- hexagonal-diamond germanium [P63/mmc, No. 194]: MACE-MPA-0 (machine-learned potential) (remark: without LO-TO splitting) highest zone-center phonon 275 cm-1 [experimental value: highest zone-centre phonon 299 cm⁻¹ (4-layer polytype, powder, Raman)]
- FeLiP [P4/nmm, No. 129], ε_[001] = -3%, uniaxial: PET-MAD-S 1.6 (machine-learned potential) (remark: without LO-TO splitting) highest zone-center phonon 428 cm-1
- In8Se5S3 [P3m1]: PBE+D3(BJ) (remark: without LO-TO splitting) highest zone-center phonon 272 cm-1
- MoSiC2 [P3m1, No. 156], ε_[0001] = +1.5%, uniaxial: PBEsol (remark: without LO-TO splitting) highest zone-center phonon 778 cm-1
- TiNbGa2 [Pmmm], -0.75% biaxial strain in the (001) plane: SevenNet-l3i5 (machine-learned potential) (remark: without LO-TO splitting) highest zone-center phonon 268 cm-1
- magnesium metagermanate [R32, No. 155], at the lattice parameters of MgSnO3: PBEsol (remark: without LO-TO splitting) highest zone-center phonon 613 cm-1 [experimental value: unstrained MgGeO3 (R-3): highest zone-centre phonon 722 cm⁻¹ (powder, Raman and infrared spectroscopy)]
- Au7Zn [P2/m]: MACE-MPA-0 (machine-learned potential) (remark: without LO-TO splitting) highest zone-center phonon 148 cm-1
- gadolinium oxybromide [P4/nmm, No. 129], -2% (001) biaxial strain: SevenNet-l3i5+D3(BJ) (machine-learned potential) (remark: without LO-TO splitting) highest zone-center phonon 514 cm-1
- W3Co3Ge2Si [P-6]: MACE-MPA-0 (machine-learned potential) (remark: without LO-TO splitting) highest zone-center phonon 396 cm-1
- Al4C2Sn [R3m, No. 160]: PET-OMat-S (machine-learned potential) (remark: without LO-TO splitting) highest zone-center phonon 809 cm-1
- Ti7ZrSi8 [Amm2, No. 38]: PET-OMAD-S (machine-learned potential) (remark: without LO-TO splitting) highest zone-center phonon 404 cm-1
- wurtzite mercuric telluride, +1.5% (11-20) biaxial strain: PBE+D3(BJ) (remark: without LO-TO splitting) highest zone-center phonon 132 cm-1 [experimental value: HgTe (zinc blende, F-43m): highest zone-centre phonon 116 cm⁻¹ (film, 1.5 K, resonant Raman scattering)]
- beta-AlPt, -1.5% (001) biaxial strain: PET-OMAD-S (machine-learned potential) (remark: without LO-TO splitting) highest zone-center phonon 233 cm-1
- CPb3 [Pm]: PET-OMAD-S (machine-learned potential) (remark: without LO-TO splitting) highest zone-center phonon 1619 cm-1
- AlRu2Ta [P4/mmm, No. 123], shear strain of +5.4% between the [100] and [001] directions: r²SCAN (remark: without LO-TO splitting) highest zone-center phonon 374 cm-1
- molybdenum diselenide, two-dimensional (2D) nanosheet, biaxial strain ε_∥ = -1%: PBEsol (remark: without LO-TO splitting) highest zone-center phonon 359 cm-1